Calculated properties

HSE06 hybrid DFT gives Cu₂GeS₃ in Cmc2₁, #36 a theoretical Eg (direct) of 1.50 eV. In the lab, Cu2GeS3 (Cc) shows a band gap of 1.65 eV (powder, 295 K, quantum-efficiency edge). r2SCAN meta-GGA predicts that LaPdSi₃ in I4mm, #107 has an energy width of the hyperbolic regime of 0.00 eV, a chroma C* of 1, a lightness index L* of 79, an a* of 0.00, a CIE 1976 colour parameter b* of 1 and a lowest principal plasma energy of 2.71 eV. r2SCAN meta-GGA gives Cd₃Se in P4/mmm, #123 (wavelength: 633, thickness: 10) a lowest principal plasma energy of 1.91 eV, a reflectivity R(λ = 633 nm) of 64 %, a localized surface plasmon resonance quality factor −ε1/ε2 at 633 nm of 0.48, a lightness index L* of 79, an a* of 5 and a CIE 1976 colour parameter b* of 12. r2SCAN+rVV10 gives Ti₅C₃O₂ in R3̄m, #166 a mass density of 5.11 g/cm^3, an energy above the convex hull of competing phases of 10 meV/atom, an atomisation energy per atom of 7.16 eV per atom and a N(EF) of 0.34 per eV per atom. Boltzmann equation in PET-MAD, on a structure that the potential relaxed and DFT didn't gives wolframite InTaO4 in P2/c (temperature: 300, grain: 20) an average lattice thermal conductivity at room temperature from the Boltzmann transport equation with a machine-learned potential of 12.32 W/(m K), a lattice thermal conductivity along the most conductive direction at room temperature from the Boltzmann transport equation with a machine-learned potential of 16.06 W/(m K), a smallest principal value of the MLIP-based BTE lattice thermal conductivity tensor at room temperature of 9.13 W/(m K), a max/min LTC anisotropy at room temperature (MLIP-BTE) of 1.76, an average isotopically pure lattice thermal conductivity at room temperature (BTE, machine-learning potential) of 12.33 W/(m K) and a mean relative phonon linewidth at room temperature (BTE, machine-learning potential) of 1.5 %. r2SCAN+rVV10 predicts that BaNiO₂ in Cmcm, #63 has a mass density of 6.14 g/cm^3, an energy above the convex hull of competing phases of -68 meV/atom and an atomisation energy per atom of 5.32 eV per atom. r2SCAN meta-GGA gives SnSbTe in P3̄m1, #164 a formation energy per atom of -0.08 eV per atom. GGA-PBEsol gives CsLaHg₂Cd₂ in P3̄m1, #164 a square-wire resistivity ρ (w = 8 nm, T = 300 K) of 48.2 μΩ·cm. r2SCAN meta-GGA predicts that Zr₆RuSb₂ in P6̄2m, #189 has a net magnetic moment μ of 0.00 Bohr magnetons per atom. isotropic Eliashberg theory in r2SCAN gives ZrTcSb in I4/mmm a Tc (isotropic Migdal–Eliashberg) of 3.6 K. r2SCAN meta-GGA predicts that RbNaGe₂I₆ in R3, #146 has a formation energy per atom of -0.80 eV per atom. r2SCAN meta-GGA predicts that LiMnN₂ in P6₃/mmc, #194 has a max. atomic moment of 0.93 μ_B, a volume magnetization μ0M of 0.00 T and a ferromagnetic stabilization energy relative to the lowest competing magnetic order of -30 meV per magnetic atom.